{"formula": "UAsS", "sg": "I4/mmm", "xc": "GGA-PBEsol", "elastic stiffness constant C13 [GPa]": 47.62, "elastic stiffness constant C33 [GPa]": 188.2, "elastic stiffness constant C44 [GPa]": 62.80, "largest on-site spin moment [μB]": 1.804, "ν (Hill average)": 0.262, "polycrystalline longitudinal sound velocity [km/s]": 4.355, "experiment": "UAsS (P4/nmm): ordered moment = 1.14 μB (for U, neutron diffraction)"}
{"formula": "Ni₃Hf₂Si₄", "sg": "P-3m1", "xc": "GGA-PBEsol", "N(E) within ~0.2 eV of EF [states/eV per atom]": 0.362}
{"formula": "BiY₂Te", "sg": "P4/mmm", "xc": "GGA-PBEsol", "average volume per atom [A^3/atom]": 29}
{"formula": "C₄H₃N₃", "sg": "Pc", "xc": "HSE06+D3", "theoretical energy band gap [eV]": 5.5}
{"formula": "CuBiBaSe₃", "sg": "Cmcm", "xc": "GGA-PBEsol", "conduction-band effective mass [mₑ]": 0.26}
{"formula": "Hg₂ZnMgSeTe₃", "sg": "Pm", "xc": "HSE", "theoretical energy band gap [eV]": 0.9}
{"formula": "PtSnTiS₆", "sg": "R3", "xc": "rev-vdW-DF2", "formation energy per atom [eV/atom]": -0.8}
{"formula": "SnCoLa", "sg": "P4/nmm", "xc": "GGA-PBEsol", "density ρ [g/cm^3]": 7.617, "mean distance to the closest neighbouring atom [angstrom]": 2.747, "unit-cell edge length a [angstrom]": 4.446, "lattice parameter c [angstrom]": 6.981, "average of the 4 shortest interatomic distances from the Sn site [angstrom]": 2.595}
{"formula": "Cu₃K₂RbSb₂", "sg": "R-3m", "xc": "r²SCAN", "elastic stiffness constant C13 [GPa]": 15.11, "elastic stiffness constant C33 [GPa]": 38.99, "elastic stiffness constant C44 [GPa]": 16.53, "ν (Hill average)": 0.276, "polycrystalline longitudinal sound velocity [km/s]": 2.956, "transverse elastic wave velocity in the polycrystal [km/s]": 1.645}
{"formula": "Zn₂Ni₉Fe", "sg": "P4/mmm", "case": "under an applied pressure of 2.5 GPa", "xc": "GGA-PBEsol", "average volume per atom [A^3/atom]": 11}
{"formula": "SnAuSb", "sg": "P3m1", "xc": "HSE", "N(E) within ~0.2 eV of EF [states/eV per atom]": 0.362, "average Fermi velocity [10⁵ m/s]": 13.07}
{"formula": "PdOsSc₂", "sg": "P4/mmm", "case": "using the Sc₂OsNi cell parameters", "xc": "OFR2", "theoretical energy band gap [eV]": 0.0}
{"formula": "Au₆PtAg", "sg": "I4/mmm", "case": "+1.5% biaxial strain parallel to (110)", "xc": "r²SCAN", "average volume per atom [A^3/atom]": 17}
{"formula": "AlCo₃Ti₂", "sg": "P4/mmm", "case": "-0.75% biaxial strain parallel to (001)", "xc": "TM", "N(E) within ~0.2 eV of EF [states/eV per atom]": 0.476, "spin polarisation near the Fermi level [%]": 73.38, "largest on-site spin moment [μB]": 1.043}
{"formula": "AlHg₂LiSe₄", "sg": "I-4", "xc": "HSE12+SOC", "lowest ω_opt(Γ) (< 0 if imaginary) [cm-1]": 34.24}
{"formula": "C₇H₈N₄S", "sg": "P2₁", "case": "-3% biaxial strain parallel to (001)", "xc": "r2SCAN+D3(BJ)", "average volume per atom [A^3/atom]": 10, "experiment": "unstrained C7H8N4S (P21): volume = 10.49 Å³/atom (296 K, diffraction)"}
{"formula": "Pd₃Ru", "sg": "Pm-3m", "xc": "GGA-PBEsol", "average volume per atom [A^3/atom]": 14}
{"formula": "C3H9ClSi", "sg": "P21/m", "xc": "CAM-B3LYP", "theoretical energy band gap [eV]": 10.2}
{"formula": "Ga₂ZnTa", "sg": "P4/mmm", "xc": "BEEF-vdW", "remark": "doubtful", "average Fermi velocity [10⁵ m/s]": 5.953}
{"formula": "Ti₃SbO₂", "sg": "P-3m1", "case": "under an applied pressure of 6 GPa", "xc": "HSE", "theoretical energy band gap [eV]": 0.0}
{"formula": "Pb₂SbTe₂Se", "sg": "Pm", "xc": "optB88-vdW", "N(E) within ~0.4 eV of EF [states/eV per atom]": 0.353}
{"formula": "Ga₂CdSiAs₄", "sg": "I-42m", "xc": "r²SCAN", "K0 [GPa]": 70}
{"formula": "Cu₅CoPt₄", "sg": "C2/m", "xc": "BEEF-vdW", "N(E) within ~0.2 eV of EF [states/eV per atom]": 0.740, "spin polarisation near the Fermi level [%]": -42.44, "largest on-site spin moment [μB]": 1.986}
{"formula": "VTl₂I₅Br", "sg": "I4mm", "xc": "DFT-LDA", "net spin moment [Bohr magnetons per atom]": 0.1}